DFT results

Li2AuGe (F-43m) by GGA-PBE → unit-cell parameter a 6.254 Å, density 7.696 g cm⁻³, average nearest-neighbor distance 2.708 Å; vs experiment: a = 6.17 Å (diffraction)
Rb2GeS3 (C2/m), +0.5% biaxial strain in the (100) plane by GGA-PBE → unit-cell parameter a 13.77 Å, unit-cell edge length b 7.037 Å, cell parameter along the c axis 9.931 Å, density 2.892 g cm⁻³, average nearest-neighbor distance 2.608 Å, minimum first-shell distance around S 2.187 Å
CrSiTe3, sheet by GGA-PBE → unit-cell parameter a 6.828 Å, average nearest-neighbor distance 2.541 Å, z_max − z_min of the atomic positions 3.451 Å, minimum first-shell distance around Cr 2.781 Å, maximum first-shell Cr–neighbour separation r_max 2.781 Å
In4NPAs2 (Pm), +1.2% uniaxial strain along [010] by GGA-PBE → unit-cell parameter a 6.737 Å, unit-cell edge length b 4.165 Å, cell parameter along the c axis 7.141 Å, density 5.421 g cm⁻³, average nearest-neighbor distance 2.419 Å, minimum first-shell distance around In 2.208 Å
Al4NPAs2 (R3m), at 3 GPa by r²SCAN → unit-cell parameter a 3.719 Å, cell parameter along the c axis 36.73 Å, density 3.428 g cm⁻³, average nearest-neighbor distance 2.201 Å, minimum first-shell distance around As 2.349 Å, maximum first-shell As–neighbour separation r_max 2.410 Å
Hg2STe (Pmmn) by GGA-PBEsol → unit-cell parameter a 3.979 Å, unit-cell edge length b 5.846 Å, cell parameter along the c axis 8.162 Å, density 9.810 g cm⁻³, average nearest-neighbor distance 2.752 Å, d_min(Hg–any atom) 2.649 Å
yttrium orthochromite (YCrO3) (Pnma), spins ferromagnetic by GGA-PBE → unit-cell parameter a 5.582 Å, unit-cell edge length b 7.592 Å, cell parameter along the c axis 5.267 Å, density 5.621 g cm⁻³, average nearest-neighbor distance 2.048 Å; vs experiment: YCrO3 (orthorhombically distorted perovskite, Pnma): a = 5.243, b = 5.524, c = 7.536 Å (single crystal, Pbnm setting, X-ray diffraction, on the paper's own axes); YCrO3 (perovskite, Pnma): density 5.746 g/cm³ (from unit-cell volume)
Ta2Nb2C2TeS (Pmm2), +2% uniaxial strain along [010] by GGA-PBE → unit-cell parameter a 3.101 Å, unit-cell edge length b 3.300 Å, cell parameter along the c axis 11.76 Å, density 10.09 g cm⁻³, average nearest-neighbor distance 2.394 Å, minimum first-shell distance around C 2.245 Å
NbRuIrCo (Pmmm) by r²SCAN → unit-cell parameter a 3.765 Å, unit-cell edge length b 3.796 Å, cell parameter along the c axis 3.857 Å, density 13.41 g cm⁻³, average nearest-neighbor distance 2.673 Å
Ti4Al2CN (P-3m1) by GGA-PBEsol → unit-cell parameter a 3.004 Å, cell parameter along the c axis 13.55 Å, density 4.256 g cm⁻³, average nearest-neighbor distance 2.263 Å, minimum first-shell distance around C 2.081 Å, maximum first-shell C–neighbour separation r_max 2.081 Å; vs experiment: Ti2AlC0.5N0.5 (alloy, 211 MAX phase, P63/mmc): density 4.2 g/cm³
SnSi3C2Ge2 (Pmm2) by GGA-PBEsol → unit-cell parameter a 3.189 Å, unit-cell edge length b 3.782 Å, cell parameter along the c axis 10.79 Å, density 4.750 g cm⁻³, average nearest-neighbor distance 2.070 Å
Ge2SiC (Pmm2), at 5 GPa by GGA-PBEsol → unit-cell parameter a 3.494 Å, unit-cell edge length b 3.534 Å, cell parameter along the c axis 15.41 Å, density 4.851 g cm⁻³, average nearest-neighbor distance 2.125 Å, minimum first-shell distance around Si 2.274 Å
CuGaI4 (P2/m), at 1.5 GPa by r2SCAN+D3(BJ) → unit-cell parameter a 6.484 Å, unit-cell edge length b 3.967 Å, cell parameter along the c axis 6.822 Å, density 6.065 g cm⁻³, average nearest-neighbor distance 2.768 Å
WCrB8 (C2/m) by GGA-PBEsol → unit-cell parameter a 7.440 Å, unit-cell edge length b 2.904 Å, cell parameter along the c axis 7.406 Å, density 6.766 g cm⁻³, average nearest-neighbor distance 1.831 Å, ∠(a, c) of the conventional cell 98.55 °
GaB3N2P2 (Pmm2) by rev-vdW-DF2 → unit-cell parameter a 3.044 Å, unit-cell edge length b 6.820 Å, cell parameter along the c axis 5.362 Å, density 2.866 g cm⁻³, average nearest-neighbor distance 1.619 Å
Y2PbTiO6 (R32) by GGA-PBEsol → unit-cell parameter a 5.820 Å, cell parameter along the c axis 14.91 Å, density 6.022 g cm⁻³, average nearest-neighbor distance 2.030 Å
CoSb6Te2 (P-62m), at 1 GPa by LDA → unit-cell parameter a 8.197 Å, cell parameter along the c axis 3.812 Å, density 7.822 g cm⁻³, average nearest-neighbor distance 2.858 Å, minimum first-shell distance around Te 3.256 Å, maximum first-shell Te–neighbour separation r_max 3.284 Å
Sn2Cd2SeTe3 (Pmm2), -2.4% uniaxial strain along [001] by rev-vdW-DF2 → unit-cell parameter a 4.368 Å, unit-cell edge length b 12.37 Å, cell parameter along the c axis 4.235 Å, density 6.707 g cm⁻³, average nearest-neighbor distance 2.999 Å, minimum first-shell distance around Sn 2.955 Å
PtCrO2 (C2/m), -3% uniaxial strain along [001] by GGA-PBE → unit-cell parameter a 4.988 Å, unit-cell edge length b 2.992 Å, cell parameter along the c axis 6.163 Å, density 10.32 g cm⁻³, average nearest-neighbor distance 1.979 Å, minimum first-shell distance around Cr 1.972 Å
Ta2Co2O6F (Fd-3m) by PBE+U → unit-cell parameter a 10.09 Å
In6AlBN2P6 (Imm2) by GGA-PBE → unit-cell parameter a 7.725 Å, unit-cell edge length b 7.809 Å, cell parameter along the c axis 11.06 Å, density 4.680 g cm⁻³, average nearest-neighbor distance 2.179 Å, minimum first-shell distance around N 2.197 Å
epsilon-NbN (P63/mmc), started as P63/mmc by GGA-PBE → unit-cell parameter a 2.990 Å, cell parameter along the c axis 11.25 Å, density 8.155 g cm⁻³, average nearest-neighbor distance 2.216 Å, d_min(Nb–any atom) 2.205 Å; vs experiment: a = 2.96, c = 11.27 Å (hexagonal); NbN (NaCl type, Fm-3m): density 8.4 g/cm³
RuW2NbO8 (Cmmm), at 6 GPa by GGA-PBEsol → unit-cell parameter a 6.818 Å, unit-cell edge length b 6.864 Å, cell parameter along the c axis 5.541 Å, density 8.832 g cm⁻³, average nearest-neighbor distance 1.959 Å, minimum first-shell distance around Ru 1.927 Å
ZrTi3Si4 (Pmm2) by GGA-PBEsol → unit-cell parameter a 3.661 Å, unit-cell edge length b 7.491 Å, cell parameter along the c axis 4.439 Å, density 4.735 g cm⁻³, average nearest-neighbor distance 2.607 Å